GGA-PBEsol gives TaSi2CGe2 (P3m1) (remark: doubtful: it includes the strain energy of another functional's geometry) a ΔE_f of 0.3 eV per atom.

r²SCAN gives AlGaInN3 (Imm2) (under biaxial strain of +3.6% in the (001) plane) a cell volume per atom of 13 A^3/atom.

GGA-PBE gives AlIn5As6 (P3m1) a D_calc of 5.093 g/cc, a mean distance to the closest neighbouring atom of 2.625 angstrom, a unit cell dimension a of 4.311 angstrom, a unit-cell parameter c of 21.29 angstrom and a mean first-shell distance at the As site of 2.646 angstrom.

PET-OMat-S (machine-learned potential) gives δ3-MoN (under uniaxial strain of +1% in the [0001] direction) a cell volume per atom of 10 A^3/atom. Experiment gives unstrained MoN (P63mc) a volume of 10.01 Å³/atom (diffraction).

LAK gives AlGaIn3P5 (Imm2) ([100], [010] shear strain component = +5.4%) an electron band mass of 0.18 m_0.

PET-OMAD-S (machine-learned potential) predicts that V3In3N8 (Pm) (under biaxial strain of +1.2% in the (001) plane) has a cell volume per atom of 15 A^3/atom.

GGA-PBEsol gives a sheet of AlNbAs2Br2 (-0.8% biaxial strain in its plane) a strain energy E_s of 0.908 meV/atom and an avg. in-plane σ_2D (tension > 0) of -0.381 N/m.

PBE+D3 gives Ga2InAs2Sb (P3m1) (remark: doubtful) a density of electronic states g(E) within roughly 0.2 eV on either side of the Fermi level of 0.025 states/eV per atom.

GGA-PBE gives TbRhSi3 (I4mm) (-1.5% biaxial strain in the (001) plane) a strain perpendicular to the (001) plane of 1.108 %.

optB86b-vdW gives β-Co a Fermi-level density of states of 1.220 states/eV per atom, an average v_F of 3.640 10⁵ m/s, a DOS spin polarization near E_F of -76.28 %, a shear modulus (VRH average) of 107.3 GPa, a Young's modulus E in the Hill approximation of 277.6 GPa and an elastic stiffness constant C11 of 308.4 GPa. As measured, it has a Young's modulus of 199.7 GPa (β (fcc), 298 K) and a C11 of 225 GPa (298 K). As measured, Co (P63/mmc) has a shear modulus of 77.47 GPa (averaged experimental value referred to 0 K).

HSE06@PBE predicts that mullite-type Al4Bi2O9 ([001], [010] shear strain component = +6.75%) has a computed E_g^dir of 4.005 eV.

GGA-PBEsol gives NbTiBa2S6 (P-3m1) (under uniaxial strain of -1.6% in the [1-100] direction) a strain energy E_s of 1.542 meV/atom and a σ_uniaxial (tensile > 0) of -1.294 GPa.